With HSE06, we obtain for monoclinic Pr<sub>2</sub>OSe<sub>2</sub> [P2<sub>1</sub>/c, #14] (remark: 4f levels left out) a calculated direct band gap of 2.94 eV.
With PBEsol, we obtain for rhombohedral KBaScB<sub>2</sub>O<sub>6</sub> [R3m, #160] a calculated direct band gap of 3.84 eV.
Calculations on cubic pyrochlore yttrium pyrogermanate with r2SCAN yield a calculated direct band gap of 4.29 eV.
With HSE06, we obtain for rhombohedral CuBa<sub>2</sub>As [R-3m, #166] a calculated direct band gap of 1.20 eV.
With HSE06, we obtain for orthorhombic magnesium metastannate [Pnma, #62] a calculated direct band gap of 4.01 eV.
Calculations on monoclinic hafnium trisulfide [P2<sub>1</sub>/m, #11] with HSE06 yield a calculated direct band gap of 2.02 eV. Measurements on HfS3 (monoclinic ZrSe3-type, P21/m) find a smallest direct gap of 2.3 eV (nanostructure, UV-vis-NIR absorption).
With HSE06, we obtain for Cd3PCl3 [Pm-3m] a calculated direct band gap of 1.76 eV.
With r²SCAN+rVV10, we obtain for tetragonal Sr<sub>3</sub>Rb<sub>6</sub>P<sub>4</sub>S<sub>16</sub> [I-4, #82] (no spin) a calculated direct band gap of 3.05 eV.
With r²SCAN+rVV10, we obtain for orthorhombic K<sub>2</sub>SiP<sub>2</sub> [Ibam, #72] a calculated direct band gap of 2.01 eV.
Calculations on orthorhombic rubidium cadmium bromide [Pnma, #62] with HSE06 yield a calculated direct band gap of 4.21 eV.
With r2SCAN, we obtain for tetragonal potassium tetrafluorozincate [I4/mmm, #139] a calculated direct band gap of 6.52 eV.
With HSE06, we obtain for TlBi2CuSe4 [R3m] a calculated direct band gap of 0.76 eV.
With HSE06, we obtain for tetragonal ZnCu<sub>2</sub>I<sub>4</sub> [I-4, #82] a calculated direct band gap of 2.93 eV. As measured, ZnCu2I4 (I-42m) has a band gap of 3.1 eV (film, optical absorption).
Calculations on rhombohedral silver sulfide bromide [R3, #146] with HSE06 yield a calculated direct band gap of 1.93 eV.
Calculations on monoclinic WIrBiO<sub>6</sub> [P2<sub>1</sub>/c, #14] with r2SCAN yield a calculated direct band gap of 1.16 eV.
Calculations on tetragonal ZrMgN<sub>2</sub> [I4<sub>1</sub>/amd, #141] with r2SCAN yield a calculated direct band gap of 1.01 eV.
With r²SCAN+rVV10, we obtain for TlSbSe2 [C2/m] a calculated direct band gap of 0.81 eV. Measurements on TlSbSe2 (monoclinic, P21) find a band gap of 0.82 eV (single crystal).
With HSE06, we obtain for BaCu2S2 [C2/m] a calculated direct band gap of 1.83 eV. In experiments on BaCu2S2 (α, Pnma), the band gap is 2.3 eV.
With r2SCAN, we obtain for Ba2InSbO6 [Fm-3m] a calculated direct band gap of 1.66 eV.
With HSE06, we obtain for tetragonal Mg<sub>4</sub>Te<sub>3</sub>Se [P-4m2, #115] a calculated direct band gap of 3.06 eV.
Calculations on rhombohedral Sc<sub>2</sub>LiNaO<sub>4</sub> [R-3m, #166] with HSE06 yield a calculated direct band gap of 6.52 eV.
Calculations on monoclinic K<sub>2</sub>H<sub>2</sub>TeO<sub>5</sub> [C2/m, #12] with r2SCAN yield a calculated direct band gap of 3.35 eV.
Calculations on Ruddlesden–Popper Cd<sub>2</sub>Cs<sub>3</sub>Cl<sub>7</sub> with HSE06 yield a calculated direct band gap of 4.32 eV.
Calculations on SrGeCl4 [P21] with HSE06 yield a calculated direct band gap of 4.67 eV.